Simulation summary

crystal & symmetry & case & method & remark & result & expt. \\
\hline
rhombohedral InCrO2 & R-3m & biaxial ε_∥ = +1%, (11-20) plane & optB88-vdW & - & net moment 0.74 μB per atom & - \\
rhombohedral Ca3ZnV2O8 & R-3m & - & r2SCAN & - & density of states within about 0.4 eV of the Fermi level 0.351 states/eV per atom; spin polarisation near the Fermi level 99.96 %; largest spin moment on one atom 0.825 μB & - \\
WNi2Al & P63/mmc & - & SevenNet-0 (machine-learned potential) & - & bulk modulus 193 GPa & - \\
rhombohedral CsGeH3 & R3m & - & QSGW & - & theoretical smallest direct gap 3.546 eV & - \\
tetragonal ordered InP0.4As0.6 & I-4m2 & - & PET-OMAD-S (machine-learned potential) & - & energy of formation -0.20 eV per atom & - \\
GeSi7 & P-43m & +1.2% uniaxial strain along [111] & mTASK & - & theoretical smallest direct gap 1.023 eV & - \\
orthorhombic Pt4AgTiCu4 & Pmmm & under biaxial strain of -4.5% in the (100) plane, other dimensions fixed & HSE06 & - & density of states within about 0.2 eV of the Fermi level 0.283 states/eV per atom; energy relative to the unstrained cell 81.89 meV/atom; mean in-plane stress, positive in tension -23.30 GPa & - \\
orthorhombic Sc2InYN4 & Cmmm & - & PBEsol & - & mean electron mass 0.28 electron masses & - \\
hexagonal KLaBaF6 & P-6 & using the KLaPbF6 cell parameters & RS-DDH & - & theoretical smallest direct gap 11.62 eV & - \\
trigonal RbCdAsF6 & P312 & - & r2SCAN & without LO-TO splitting & top optical phonon 443 cm⁻¹ & - \\
monoclinic SnPbBe2SeTe3 & Pm & - & r²SCAN50+SOC & - & volume 27.9 Å³ per atom & - \\
Zr8Pd & I4/mmm & - & PET-MAD-S 1.6 (machine-learned potential) & without LO-TO splitting & top optical phonon 178 cm⁻¹ & - \\
tetragonal hafnium silicate & P4/nbm & - & PBEsol & without LO-TO splitting & top optical phonon 896 cm⁻¹ & HfSiO4 (I41/amd): highest zone-centre phonon 1018 cm⁻¹ (Raman spectroscopy) \\
tetragonal Co4Rh & I4/m & under biaxial strain of +2% in the (001) plane, other dimensions fixed & PBEsol & - & net moment 1.53 μB per atom & - \\
hexagonal Al5C3N & P6_3mc & uniaxially strained by +0.5% along [11-20] & vdW-DF3-opt2 & - & theoretical smallest direct gap 1.577 eV & - \\
YAu2Zn3 & P6/mmm & - & BLYP & - & volume 18.8 Å³ per atom & - \\
tetragonal BeAg2SiSe4 & I-4 & - & PET-OMat-S (machine-learned potential) & - & bulk modulus 56 GPa & - \\
rhombohedral Mg2Ge3S3Se2 & R-3m & - & SOGGA & - & mean electron mass 0.21 electron masses & - \\
B20 manganese monosilicide & P2_13 & - & r2SCAN & - & lowest optical phonon at the zone centre (negative if imaginary) 193.8 cm⁻¹ & - \\
ilmenite-type MgSnO3 & R-3 & - & PET-OMAD-S (machine-learned potential) & - & elastic constant C44 71.04 GPa; highest zone-centre vibration of the computed cell 609.8 cm⁻¹; Poisson's ratio (Hill average) 0.281; longitudinal speed of sound in a polycrystal 6.687 km/s; transverse speed of sound in a polycrystal 3.693 km/s; elastic Debye temperature 545.3 K & - \\
orthorhombic Rb3K3Hg3Te2Se & Imm2 & - & M08-HX & - & theoretical band gap 4.38 eV & - \\
tetragonal Zr2PdSb3 & P-4m2 & - & HSE06 & - & theoretical band gap 0.00 eV & - \\
monoclinic TaPd2 & C2/m & - & WC & - & density of states within about 0.4 eV of the Fermi level 0.593 states/eV per atom & - \\
cubic LiTiPdTl & F-43m & using the LiTiPdAl cell parameters & HSE06 & - & theoretical smallest direct gap 1.598 eV & - \\